Calculated properties

When the (010) monoclinic CoPdNi3 surface (Cm) (7.6 Å film) is calculated with GGA-PBEsol, the work function is 4.6 eV.
We ran GGA-PBEsol on the (10-10) trigonal Zn2Al7 surface (P-31m) (8.5 Å film) and found that its work function is 3.9 eV.
We ran GGA-PBEsol on the (010) monoclinic Ca3Zn2Ge4 surface (C2/m) (4.2 Å film) and found that its work function is 3.3 eV.
We ran HISS on the (11-20) surface of IrCo3Ni2 (P3m1) (7.7 Å film) and found that its work function is 4.3 eV.
We ran r2SCAN+SOC on the (010) orthorhombic TiV6Mo5 surface (Cmmm) (19.4 Å film) and found that its work function is 4.7 eV.
We ran GGA-PBEsol on the (010) monoclinic Zr2Pt2Ga surface (C2/c) (11.2 Å film) and found that its work function is 3.9 eV.
We ran HSE on the (100) surface of La2PtGa (P21/m) (5.7 Å film) and found that its work function is 2.6 eV.
When the (110) cubic EuHg surface (Pm-3m) (10.7 Å film) is calculated with r²SCAN, the work function is 3.0 eV.
When the (10-10) surface of TiPo (P63/mmc) (6.5 Å film) is calculated with HSE, the work function is 4.0 eV.
When the (11-20) rhombohedral PtNi2Si3 surface (R3m) (7.4 Å film) is calculated with MS0 (remark: doubtful: the cells may differ in a second way, such as a distortion that only some of them made, so their differences needn't come from the stated change), the work function is 4.9 eV.
We ran LDA on the (111) surface of Pd (Fm-3m) (8.9 Å film) and found that its work function is 5.7 eV. In experiments on the (111) surface of Pd (Fm-3m), the work function is 5.55 eV ((111) face).
We ran r²SCAN on a (001)-oriented slab of TiPt4 (about 14 Å thick (on the ordered crystal's own axes), with Au for the outermost Pt) and found that its work function is 5.3 eV.
When the (0001) hexagonal Co surface (P6/mmm) (10.4 Å film) is calculated with r²SCAN, the work function is 4.2 eV. As measured, Co (hcp, P63/mmc) has a work function of 5.1 eV ((0001) face, 300 K, photoemission).
When the (100) tetragonal HfRuPtSi2 surface (I-4m2) (5.9 Å film) is calculated with HISS+SOC, the work function is 4.8 eV.
We ran GAM on the (100) surface of MgNiSn2 (Cmmm) (4.6 Å film) and found that its work function is 4.0 eV.
When the (11-20) rhombohedral KRhF6 surface (R-3m) (3.8 Å film) is calculated with BLYP, the work function is 7.3 eV.
When the (110) cubic ScPtPdIn surface (F-43m) (6.9 Å film) is calculated with HSE, the work function is 4.2 eV.
When the (100) tetragonal Ti4Co surface (I4/m) (14.0 Å film) is calculated with GGA-PBEsol, the work function is 3.7 eV.
We ran r²SCAN on the (111) cubic Ba6Sr2Pd surface (Fm-3m) (21.6 Å film) and found that its work function is 2.4 eV.
We ran LDA on the (110) cubic SnCoGe surface (F-43m) (10.4 Å film) and found that its work function is 4.8 eV.
We ran r²SCAN on the (010) surface of SrAuGa2Sn (Imm2) (9.3 Å film) and found that its work function is 3.8 eV.
When the (001) orthorhombic Pd2In surface (Pnma) (16.5 Å film) is calculated with HSE, the work function is 4.4 eV.
We ran HSE12s on the (101) tetragonal RhPdBi4 surface (P4/mmm) (3.9 Å film) and found that its work function is 4.4 eV.
When the (100) tetragonal Np2Pt2In surface (P4/mbm) (3.8 Å film) is calculated with GGA-PBEsol, the work function is 3.5 eV.